Simulation summary

SrMnSeO₆ (space group P312, no. 149) was studied in PBEsol+SOC, where its net spin moment equals 0.33 μB per atom.

Ti₅Co₆Ni (space group Immm, no. 71) ([010]–[100] shear strain: +1.5%) was studied in EAM (force field) (remark: doubtful: it relaxed to a cell whose proportions differ from the given one's by over 8%), where its strain energy equals 0.925 meV per atom and its shearing stress (τ) equals 1.449 GPa.

AgHgPS4 (space group I-4) was studied in DFT (r2SCAN), where its computed direct gap Eg,dir equals 2.092 eV. As measured, AgHgPS4 (Pc) has a band gap of 2.63 eV (optical band gap).

brownmillerite barium indate (+2% [010] uniaxial strain) was studied in hybrid DFT (HSE06), where its computed VBM–CBM gap equals 2.20 eV. In the lab, Ba2In2O5 (Ima2) shows an optical gap of 2.94 eV (at an unstated temperature, by diffuse reflectance spectroscopy, on a polycrystal).

Within DFT (r2SCAN), Fe₂Pd₈Ru (space group C2/m, no. 12) is found to have a mean density of states in a window of roughly ±0.4 eV centred on EF of 0.703 states/eV per atom, a spin polarization near the Fermi level of -42.28 % and a largest single-site spin moment (m_max) of 3.464 Bohr magnetons.

Within hybrid DFT (HSE06), Mo₃Co₄Sn₂ (space group P3̄m1, no. 164) (remark: doubtful) is found to have an atomic volume of 14.6 Å³ per atom.

β-acetonitrile (C2H3N) (space group Cmc21) (at 6 GPa) was studied in GW (G₀W₀@HSE06), where its computed direct gap Eg,dir equals 10.05 eV.

Rb2GeBr3Cl2I (space group Cm) (Cm order with 60% unlike pairs) was studied in rMGGAC, where its optical transition energy (median) equals 8.846 eV.

pyrite-type palladium diselenide ([110]–[001] shear strain: +1.8%) was studied in PBEsol+D3(BJ)-ATM, where its strain energy equals -0.099 meV per atom and its shearing stress (τ) equals 0.208 GPa.

Within vdW-DF-cx, SnSe2 (space group R3m) (at 0.5 GPa) is found to have an atomic volume of 24.8 Å³ per atom. In the lab, SnSe2 (P-3m1) at ambient pressure shows a volume of 25.64 Å³/atom (diffraction).

BaSrNH (space group P63mc) (on the lattice of BaCaNH) was studied in hybrid DFT (HSE06), where its computed direct gap Eg,dir equals 2.233 eV and its optical transition energy (median) equals 5.677 eV.

Within hybrid DFT (HSE06), HfIr (space group P4/mmm, no. 123) (keeping the NbIr lattice) is found to have a mean density of states in a window of roughly ±0.2 eV centred on EF of 0.514 states/eV per atom and a Fermi-surface average of vF of 8.693 10⁵ m/s.

BaSrNiVO₆ (space group F4̄3m, no. 216) was studied in hybrid DFT (HSE06) (remark: doubtful: it includes the strain energy of another functional's geometry), where its E_f equals -2.31 eV atom⁻¹.

Within hybrid DFT (HSE06), Sc₂OsNi (space group P4/mmm, no. 123) is found to have a lowest Γ-point phonon frequency excluding acoustic modes (imaginary reported as negative) of 149.7 cm^-1.

La₂SbSe (space group Fd3̄m, no. 227) (ε_biax = -1.2% in the (001) plane) was studied in DFT (r2SCAN), where its mean density of states in a window of roughly ±0.4 eV centred on EF equals 0.431 states/eV per atom, its strain energy equals 4.830 meV per atom and its mean in-plane stress σ∥ (positive = tensile) equals -2.092 GPa.

Within TASK, FeSi2 (space group Cmce) (-3% biaxial strain in the (100) plane) is found to have an effective mass of electrons of 5.91 mₑ.